DFT results

formula	space group	case	experiment	theory	remark	result
Sr3Sn2GeF18	R32, no. 155	-	-	G0W0+BSE	-	optical constant k at λ = 193 nm 0.000
Mg7MnO8	P4/mmm, no. 123	-	-	TASK	-	calculated bandgap 2.2 eV
CaSc2TiP4	P2/m, no. 10	-	-	HSE	doubtful: it includes the strain energy of another functional's geometry	formation energy per atom -1.3 eV/atom
MgSc2GeO6	R3, no. 146	-	-	GGA-PBEsol	without LO-TO splitting	ω_max(Γ) 649 cm-1
MnNi7	P-6m2, no. 187	-	-	MACE-MPA-0 (machine-learned potential)	-	compression modulus 188 GPa
LaLuAl2O6	P4/mmm	at 12 GPa	-	TPSS	-	volume per atom 10 Å3/atom
BaPbHfNbO6	P42/mmc	-	-	PBEsol+DMFT	-	calculated bandgap 0.0 eV
LaNbO4	I4_1/amd, no. 141	-	LaNbO4 (C2/c): volume = 13.85 Å³/atom (diffraction)	r²SCAN	-	volume per atom 16 Å3/atom
IrZn7	Fm-3m, no. 225	-	-	SevenNet-l3i5 (machine-learned potential)	-	longitudinal sound speed in the polycrystalline material 3.569 km/s; transverse acoustic velocity vT in polycrystalline form 0.982 km/s; Debye temperature derived from elastic moduli 136.6 K
MoPt2Co	Cmcm, no. 63	-	-	MACE-MPA-0 (machine-learned potential)	-	softest optical mode frequency at q = 0 (negative if unstable) 66.43 cm-1
MgSiB4	Immm, no. 71	-	-	RPA@r²SCAN	-	energy difference ΔE with respect to the P6/mmm ordered configuration -27.71 meV atom⁻¹
Pt5Cu2Al7	Cmmm	-1.6% biaxial strain in the (001) plane	-	r²SCAN	-	D(E) averaged from about 0.4 eV below to about 0.4 eV above EF 0.228 states/eV per atom; mean in-plane stress (negative in compression) -3.184 GPa
Rh4P4Se3S	R3, no. 146	-	-	GW (G₀W₀@PBEsol)	-	calculated Eg (direct) 2.119 eV
C10H9BrClNO2	P2_1, no. 4	under 2 GPa pressure	C10H9BrClNO2 (P21) at ambient pressure: volume = 10.69 Å³/atom (110 K, diffraction)	rVV10	-	volume per atom 10 Å3/atom
Zr2GeC MAX phase	P63/mmc	-	-	r²SCAN	-	formation energy per atom -0.9 eV/atom
InGaSSe	-	nanosheet, strained -0.75% along both in-plane axes	-	r²SCAN	-	average electron effective mass 0.31 mₑ
Sn8S4SeTe3	C2/m, no. 12	-1% axial strain in the [001] direction	-	HSE	-	calculated bandgap 0.0 eV
V8CrMo3	C2/m, no. 12	biaxially strained by +0.5% in the (100) plane	-	HSE	-	volume per atom 14 Å3/atom
Mn2Rh5Cu	I4/mmm	-	-	PET-OMat-S (machine-learned potential)	not the ground state	volume per atom 14 Å3/atom
HfVCoSi2	I-4m2, no. 119	-	-	GGA-PBEsol	doubtful	magnetocrystalline anisotropy energy (positive for an easy axis) 0.043 meV atom⁻¹; MAE per unit volume (positive for easy-axis anisotropy) 0.454 MJ/m³
C14H16Cl2N2O6	P-1, no. 2	under 1 GPa pressure	-	evGW@r²SCAN	-	calculated Eg (direct) 4.639 eV
TiMo2S6	P-31m, no. 162	keeping the TiSn2S6 lattice	-	HSE	-	magnetization M 0.4 μ_B/atom
Ba2CoCuN2	Pmmm	-	-	PET-OMat-S (machine-learned potential)	-	volume per atom 19 Å3/atom
Hf3ScBi2	P-4m2	-	-	PET-OMat-S (machine-learned potential)	-	volume per atom 24 Å3/atom
SmAsSe	P4/nmm, no. 129	biaxially strained by -2.4% in the (001) plane	-	GGA-PBEsol	-	a 3.865 angstrom; c 8.772 angstrom; calculated density 7.711 g cm⁻³; average nearest-neighbor distance ⟨dNN⟩ 2.805 angstrom; smallest first-neighbour distance of samarium 2.841 angstrom; longest center-to-vertex distance in the Sm coordination polyhedron 3.130 angstrom
NaSO4	P-1	-	-	HSE	-	calculated Eg (direct) 6.707 eV; median of the optical transition energies 14.49 eV
Ra2Sr2SiGe	P-4m2, no. 115	-	-	r²SCAN	-	calculated density 4.743 g cm⁻³; average nearest-neighbor distance ⟨dNN⟩ 3.452 angstrom; a 5.649 angstrom; c 7.987 angstrom; mean distance d_avg of the 4 nearest atoms from the Ra site 3.459 angstrom
VTaCSe2	P3m1, no. 156	-	-	HSE06+D3(BJ)	-	formation energy per atom -0.8 eV/atom
ScCd2Zn	Fm-3m, no. 225	-	-	PET-MAD-S 1.6 (machine-learned potential)	-	formation energy per atom -0.2 eV/atom
CsRb2CdF5	Immm, no. 71	biaxially strained by -0.75% in the (100) plane	-	HSE	-	a 4.458 angstrom; unit-cell edge length b 6.568 angstrom; c 13.09 angstrom; calculated density 4.430 g cm⁻³; average nearest-neighbor distance ⟨dNN⟩ 2.465 angstrom; smallest first-neighbour distance of rubidium 2.734 angstrom
KMnCl3	Pm-3m	-	-	r²SCAN	doubtful	average electron effective mass 3.07 mₑ
MgIrAgIn	P-43m, no. 215	-	-	AM05	doubtful: it includes the strain energy of another functional's geometry	energy difference ΔE with respect to the F-43m ordered configuration -6.961 meV atom⁻¹